Simulation summary

HSE06 predicts that rhombohedral Nb7Co6 (space group R-3m, rhombohedral) has an energy of formation of 0.14 eV per atom.
PBEsol predicts that tetragonal ZrTaFe2Ir2Ga2 (space group P-4m2, tetragonal) has an energy of formation of -0.49 eV per atom.
PBEsol gives D019 MoCo3 (+0.5% biaxial strain parallel to (0001)) a net moment of 0.19 μB per atom.
AM05 gives triclinic CoNi2Sn8 (space group P-1, triclinic) (remark: doubtful: it includes the strain energy of another functional's geometry) an energy of formation of -0.10 eV per atom.
SCAN+rVV10 predicts that orthorhombic Li2MgI4 (space group Cmmm, orthorhombic) has a calculated band gap of 3.87 eV.
Experimentally, unstrained Pt2In3 (D5_13, P-3m1) has a = 4.53, c = 5.51 Å. r2SCAN gives trigonal Pt2In3 (space group P-3m1, trigonal) (under uniaxial strain of -3% in the [0001] direction) a lattice constant a of 4.621 Å, a lattice constant c of 5.418 Å, a density of 12.18 g/cm³, a mean distance to the nearest neighbour of 2.693 Å, a shortest distance from Pt to its first shell of neighbours of 2.665 Å and a longest distance from Pt to its first shell of neighbours of 3.175 Å.
r2SCAN predicts that rhombohedral Mg4Pd3Cd (space group R-3m, rhombohedral) has a density of 6.536 g/cm³, a mean distance to the nearest neighbour of 2.726 Å, a lattice constant a of 4.553 Å, a lattice constant c of 22.46 Å and a mean distance from the Cd site to its 14 nearest neighbours of 3.004 Å.
r2SCAN predicts that orthorhombic Ba2CuO3 (space group Immm, orthorhombic) (+3.6% (001) biaxial strain, out-of-plane dimension fixed) has a reflectance at 589 nm of 12.35 %, a refractive index at 589 nm of 2.062, an extinction coefficient at 589 nm of 0.187, a refractive index at 193 nm of 2.019 and an extinction coefficient at 193 nm of 0.672.
LDA predicts that Pb2CdH6 (space group I4/mmm) has a density of states within about 0.2 eV of the Fermi level of 0.118 states/eV per atom.
r2SCAN+D3(BJ) gives triclinic C18H4F4N4S4 (space group P-1, triclinic) an energy of formation of -0.17 eV per atom.
M11 predicts that monoclinic Ag2HgSiS3Se (space group Cm, monoclinic) has a calculated band gap of 5.85 eV.
r2SCAN gives orthorhombic B3AlSb4 (space group Amm2, orthorhombic) a density of 5.393 g/cm³, a mean distance to the nearest neighbour of 2.341 Å, a lattice constant a of 3.871 Å, a lattice constant b of 7.827 Å, a lattice constant c of 11.11 Å and a mean distance from the B site to its 4 nearest neighbours of 2.348 Å.
PBEsol predicts that monoclinic Ca4Sn2S3O5 (space group Pm, monoclinic) (+1% biaxial strain parallel to (001)) has a mean electron mass of 0.31 electron masses.
HISS gives monoclinic Ag6Ge2O7 (space group P21, monoclinic) (under uniaxial strain of -1% in the [001] direction) a calculated smallest direct gap of 2.132 eV.
rMS-RPBEl gives hexagonal Fe3Pt2 (space group P63/mmc, hexagonal) (remark: doubtful: it includes the strain energy of another functional's geometry) an energy of formation of 0.27 eV per atom.
r2SCAN predicts that rhombohedral CaTiH4 (space group R-3m, rhombohedral) (at the lattice parameters of SrTiH4) has a density of states within about 0.2 eV of the Fermi level of 0.335 states/eV per atom, a shear modulus (Hill average) of 43.53 GPa, a Young's modulus (Hill average) of 100.6 GPa, an elastic constant C11 of 99.69 GPa, an elastic constant C12 of 28.11 GPa and an elastic constant C13 of 15.73 GPa.
When unstrained C11H7N (P21) is measured, the volume is 10.20 Å³/atom (100 K, diffraction). rVV10 predicts that monoclinic C11H7N (space group P21, monoclinic) (+2.25% biaxial strain parallel to (001)) has a volume of 10.2 Å³ per atom.
r2SCAN predicts that CdAg3 (space group P63/mmc) has a lattice constant a of 5.861 Å, a lattice constant c of 4.832 Å, a density of 10.07 g/cm³, a mean distance to the nearest neighbour of 2.913 Å, a shortest distance from Ag to its first shell of neighbours of 2.907 Å and a longest distance from Ag to its first shell of neighbours of 2.957 Å.
r2SCAN predicts that tetragonal CaCoAuSi2 (space group I-4m2, tetragonal) has a transverse speed of sound in a polycrystal of 3.063 km/s and an elastic Debye temperature of 394.2 K.
r2SCAN gives monoclinic PbCd2ZnSe4 (space group Pm, monoclinic) (Pm ordered phase, 62% dissimilar pairs) a volume of 28.5 Å³ per atom.
When NbO2 (I41/a) is measured, the volume is 11.59 Å³/atom (diffraction). MACE-MPA-0 (machine-learned potential) gives α-niobium(IV) oxide (space group I41/a, tetragonal) a volume of 12.2 Å³ per atom.
HSE06 gives Ca3Mo2O7 (space group I4/mmm) a calculated band gap of 0.00 eV.
r2SCAN+D3(BJ) predicts that perfluoromethane phase II (P = 3 GPa) has a mean electron mass of 0.65 electron masses.
r2SCAN gives tetragonal Mg2ScZn (space group I4/mmm, tetragonal) an energy of formation of -0.20 eV per atom.